DFT (r2SCAN) run on indium aluminum phosphide (In₄AlP₅) in R3m, (11-20)-oriented surface, 8.3 Å thick finished: electron affinity = 3.86 eV
RPBE run on tantalum titanium silicide (TaTi₃Si₄) in Pmmm, Al_{Si} (site 1 of 2), 1 out of 16 (remark: doubtful: it includes the strain energy of another functional's geometry) finished: substitution energy = 0.20 eV
hybrid DFT (HSE06) run on rock-salt AlAs finished: calculated band gap = 0.00 eV [experiment: AlAs (phase not stated): band gap 2.24 eV (4 K)]
DFT-PBEsol run on scandium indium aluminum nitride (Sc₄In₂AlN₇) in R3m, Va_{In}× (site 2 of 2), 42-atom supercell, referenced to the pure elements (remark: doubtful: it includes the strain energy of another functional's geometry) finished: formation energy = 4.59 eV
r2SCAN+D3(BJ) run on In4TeSeS2 in Pm, sheet, 2 layers finished: hole mass (harmonic mean over directions) = 0.288 m_e
DFT-PBEsol run on TiNiSi2 in Pmmn, (001) surface, 9.7 Å film finished: work function = 3.65 eV
DFT (r2SCAN) run on potassium molybdenum selenide (KMo₃Se₃) in P6₃/m, S_{Se}, 1 out of 12 finished: calculated gap between filled and empty levels = 0.000 eV
GFN1-xTB (tight binding) run on SnSi₅Ge₃C₃ in Pm finished: density of states within about 0.4 eV of the Fermi level = 0.086 states/eV per atom, shear modulus (Hill average) = 46.41 GPa, Young's modulus (Hill average) = 121.2 GPa, highest zone-centre vibration of the computed cell = 715.7 cm⁻¹
WC run on wurtzite MgS(10-10) surface, 7.0 Å thick (remark: doubtful: it includes the strain energy of another functional's geometry) finished: surface energy = 0.63 J/m2
PET-MAD-S 1.6 (machine-learned potential) run on PtAuSn₈ intermetallic in C222 finished: lowest optical phonon at the zone centre (negative if imaginary) = 45.18 cm⁻¹
DFT (r2SCAN) run on ruthenium iridium nickel silicide (RuIr₂NiSi₈) in Cmmm finished: density of states within about 0.4 eV of the Fermi level = 0.324 states/eV per atom
DFT-PBEsol run on tetragonal SrWO₄ finished: formation energy = -2.70 eV/atom [experiment: formation enthalpy -1639 kJ/mol, or -2.832 eV/atom (298 K, Barin's thermochemical tables)]
DFT-PBEsol run on SrCuSb in P63/mmc, Sc substituting for Sr, 12.5% Sc finished: density of states within about 0.4 eV of the Fermi level = 0.384 states/eV per atom
DFT-PBEsol run on scandium gallium aluminum nitride (ScGaAlN₃) in Imm2, (010)-oriented surface, 8.7 Å thick finished: ionization potential = 4.55 eV
DFT (r2SCAN) run on In4P2AsSb in Amm2, neutral In-on-Sb antisite, 32-atom cell, from the pure elements finished: formation energy = 1.52 eV
EAM (force field) run on NiAl intermetallic in R-3m finished: volume = 11.4 Å³/atom [experiment: NiAl (Pm-3m): volume 11.96 Å³/atom (diffraction)]
DFT-PBEsol run on BaNCSCl(010) surface in P2₁/m, 9.1 Å thick finished: mean distance to the nearest neighbour = 1.951 Å, distance between the film's outermost nuclei = 7.579 Å, shortest distance between two atoms = 1.184 Å
DFT-PBE run on PbSiGe₂ in P-4m2, Ga_{Pb}, Ga doping level: 12.5% (remark: doubtful) finished: density of states within about 0.4 eV of the Fermi level = 0.161 states/eV per atom
PBEsol+U run on normal spinel Mg₂SnO₄, substitutional vanadium on the tin site, 1 out of 4 finished: net spin moment of the cell = 0.999 μB, largest spin moment on one atom = 0.953 μB
DFT-PBEsol run on MoSi2-type Hf₂Cu in I4/mmm, Va_{Hf}×, 27-atom supercell at -1% (001) epitaxial strain finished: density of states within about 0.4 eV of the Fermi level = 0.700 states/eV per atom
DFT-PBE run on WC-type NbN finished: formation energy = -1.17 eV/atom [experiment: NbN (ε, hexagonal, P63/mmc): formation enthalpy -234 kJ/mol, or -1.21 eV/atom]
DFT-PBEsol run on CaF2-type CoSi₂ finished: volume = 12.5 Å³/atom [experiment: volume 12.87 Å³/atom (diffraction)]
DFT-PBEsol run on aluminum antimonide (AlSb) in Cmc2₁, +0.5% biaxial strain in the (11-20) plane finished: calculated widest gap near the Fermi level = 0.945 eV, calculated gap between filled and empty levels = 0.945 eV [experiment: unstrained AlSb (phase not stated): band gap 1.6 eV (indirect, conduction minimum at X)]
PET-OMAD-S (machine-learned potential) run on Bi2Sb2SeTe5 in Cm finished: formation energy = -0.20 eV/atom